First-principles data

At the r²SCAN+D3(BJ) level, YCu2Bi2Te2O4 (I4/mmm) shows a lattice constant a of 3.894 Å, a lattice constant c of 26.10 Å, a density of 7.997 g/cm³ and a mean distance to the nearest neighbour of 2.379 Å.
At the r2SCAN level, Cu$_{2}$SeTe$_{2}$Ti (Cmc2$_{1}$) (-0.5% uniaxial strain along [010]) shows a lattice constant a of 12.76 Å, a lattice constant b of 6.412 Å, a lattice constant c of 6.302 Å, a density of 6.557 g/cm³, a mean distance to the nearest neighbour of 2.459 Å and a shortest distance from Te to its first shell of neighbours of 2.626 Å.
According to r²SCAN+D3(BJ), BaBi$_{4}$Cu$_{2}$ (Cmmm) (-1.6% biaxial strain in the (010) plane) has a lattice constant a of 4.544 Å, a lattice constant b of 18.51 Å, a lattice constant c of 4.574 Å, a density of 9.497 g/cm³, a mean distance to the nearest neighbour of 2.841 Å and a shortest distance from Cu to its first shell of neighbours of 2.531 Å.
According to PBEsol, titanium tritelluride (P4/mmm) (+2% biaxial strain in the (110) plane) has a lattice constant a of 4.292 Å, a lattice constant c of 6.174 Å, a density of 6.291 g/cm³, a mean distance to the nearest neighbour of 2.997 Å, a shortest distance from Te to its first shell of neighbours of 2.997 Å and a longest distance from Te to its first shell of neighbours of 3.087 Å.
According to r2SCAN, Co$_{3}$Cu$_{6}$TiZr$_{2}$ (Fmmm) (-1.6% biaxial strain in the (001) plane) has a lattice constant a of 4.936 Å, a lattice constant b of 8.089 Å, a lattice constant c of 15.42 Å, a density of 8.504 g/cm³, a mean distance to the nearest neighbour of 2.466 Å and a shortest distance from Ti to its first shell of neighbours of 2.468 Å.
According to r2SCAN, Cr4BC (I422) (-0.8% biaxial strain in the (001) plane) has a lattice constant a of 4.990 Å, a lattice constant c of 4.296 Å, a density of 7.166 g/cm³, a mean distance to the nearest neighbour of 2.145 Å, a shortest distance from Cr to its first shell of neighbours of 2.145 Å and a longest distance from Cr to its first shell of neighbours of 2.723 Å.
According to PBEsol, Fe$_{3}$Ni$_{5}$ (R$\bar{3}$m) (+0.8% biaxial strain in the (0001) plane) has a lattice constant a of 2.487 Å, a lattice constant c of 48.36 Å, a density of 8.862 g/cm³, a mean distance to the nearest neighbour of 2.466 Å, a shortest distance from Ni to its first shell of neighbours of 2.461 Å and a longest distance from Ni to its first shell of neighbours of 2.487 Å.
Measurements on unstrained Bi3Se4 (R-3m) find a = 4.23, c = 40.4 Å (powder XRD). At the r²SCAN+D3(BJ) level, Bi3Se4 (R-3m) (+2% uniaxial strain along [0001]) shows a lattice constant a of 4.304 Å, a lattice constant c of 38.52 Å, a density of 7.602 g/cm³, a mean distance to the nearest neighbour of 2.902 Å, a shortest distance from Se to its first shell of neighbours of 2.847 Å and a longest distance from Se to its first shell of neighbours of 3.179 Å.
At the r2SCAN level, Co$_{2}$IrMo$_{2}$Pt$_{3}$ (Pmm2) shows a lattice constant a of 2.704 Å, a lattice constant b of 4.377 Å, a lattice constant c of 9.633 Å, a density of 15.84 g/cm³ and a mean distance to the nearest neighbour of 2.682 Å.
At the PBEsol level, Sn4SbAs2 (P1) shows a lattice constant a of 7.306 Å, a lattice constant b of 7.375 Å, a lattice constant c of 8.257 Å, a density of 6.016 g/cm³ and a mean distance to the nearest neighbour of 2.727 Å.
At the r2SCAN level, Ba$_{2}$MnNbO$_{6}$ (Fm$\bar{3}$m) (no spin) shows a lattice constant a of 7.976 Å, a density of 6.788 g/cm³ and a mean distance to the nearest neighbour of 2.149 Å.
According to r2SCAN, BaCdSe$_{4}$Ti (P2$_{1}$/m) (+2% biaxial strain in the (100) plane) has a lattice constant a of 6.340 Å, a lattice constant b of 7.699 Å, a lattice constant c of 8.951 Å, a density of 4.829 g/cm³, a mean distance to the nearest neighbour of 2.556 Å and a shortest distance from Ti to its first shell of neighbours of 2.387 Å.
According to r2SCAN, Ca$_{2}$Co$_{2}$CuO$_{5}$ (Amm2) has a lattice constant a of 3.204 Å, a lattice constant b of 3.824 Å, a lattice constant c of 19.22 Å, a density of 4.817 g/cm³, a mean distance to the nearest neighbour of 2.014 Å and a shortest distance from Cu to its first shell of neighbours of 1.912 Å.
At the PBEsol level, ordered Zr$_{1.5}$Ti$_{0.5}$Ta$_{3}$Si$_{4}$ (P1) shows a lattice constant a of 6.629 Å, a lattice constant b of 6.794 Å, a lattice constant c of 6.794 Å, a density of 9.385 g/cm³ and a mean distance to the nearest neighbour of 2.540 Å.
At the PBEsol level, BaCaSb (P4/nmm) shows a lattice constant a of 4.926 Å, a lattice constant c of 8.822 Å, a density of 4.641 g/cm³ and a mean distance to the nearest neighbour of 3.327 Å.
According to r2SCAN, ScNiO3 (Pnma) (spins ferromagnetic) has a lattice constant a of 5.328 Å, a lattice constant b of 7.261 Å, a lattice constant c of 4.938 Å, a density of 5.273 g/cm³ and a mean distance to the nearest neighbour of 1.949 Å.
Experimentally, Ta2O5 (C2/c) has a = 12.785, b = 4.854, c = 5.528 Å (X-ray powder diffraction, on the paper's own axes). Experimentally, Ta2O5 (rhombic) has a density of 8.2 g/cm³. At the HSE06 level, B-tantalum pentoxide shows a lattice constant a of 12.82 Å, a lattice constant b of 4.874 Å, a lattice constant c of 5.539 Å, a density of 8.721 g/cm³, a mean distance to the nearest neighbour of 1.890 Å and a β of the conventional cell of 103.5 °.
At the r2SCAN level, O$_{12}$Sn$_{3}$SrTi$_{4}$ (Amm2) (at 8 GPa) shows a lattice constant a of 7.692 Å, a lattice constant b of 7.654 Å, a lattice constant c of 8.078 Å, a density of 5.776 g/cm³, a mean distance to the nearest neighbour of 1.963 Å and a shortest distance from Sn to its first shell of neighbours of 2.271 Å.
According to r2SCAN, Ga$_{3}$Mg$_{2}$Mn (R$\bar{3}$m) has a lattice constant a of 5.415 Å, a lattice constant c of 11.99 Å, a density of 5.118 g/cm³ and a mean distance to the nearest neighbour of 2.660 Å.
According to r2SCAN, BaCrNbO$_{6}$Sr (F$\bar{4}$3m) (spins ferromagnetic) has a lattice constant a of 7.979 Å, a density of 6.092 g/cm³ and a mean distance to the nearest neighbour of 2.157 Å.
According to HSE06, Ba$_{2}$O$_{6}$SbTl (Fm$\bar{3}$m) has a lattice constant a of 8.400 Å, a density of 7.808 g/cm³, a mean distance to the nearest neighbour of 2.204 Å, a shortest distance from Tl to its first shell of neighbours of 2.217 Å and a longest distance from Tl to its first shell of neighbours of 2.217 Å.
According to r2SCAN, Ti3Co7 (C2/m) (at 10 GPa) has a lattice constant a of 12.88 Å, a lattice constant b of 3.553 Å, a lattice constant c of 4.948 Å, a density of 8.400 g/cm³, a mean distance to the nearest neighbour of 2.414 Å and a shortest distance from Ti to its first shell of neighbours of 2.360 Å.
According to r2SCAN, BaCuLaS$_{2}$Se (Cmcm) (+3% biaxial strain in the (100) plane) has a lattice constant a of 4.135 Å, a lattice constant b of 14.19 Å, a lattice constant c of 11.45 Å, a density of 4.776 g/cm³, a mean distance to the nearest neighbour of 2.616 Å and a shortest distance from La to its first shell of neighbours of 2.895 Å.
At the r2SCAN level, CaGe$_{2}$P$_{2}$ (R$\bar{3}$m) shows a lattice constant a of 3.820 Å, a lattice constant c of 24.57 Å, a density of 3.967 g/cm³, a mean distance to the nearest neighbour of 2.579 Å, a shortest distance from Ca to its first shell of neighbours of 2.909 Å and a longest distance from Ca to its first shell of neighbours of 2.909 Å.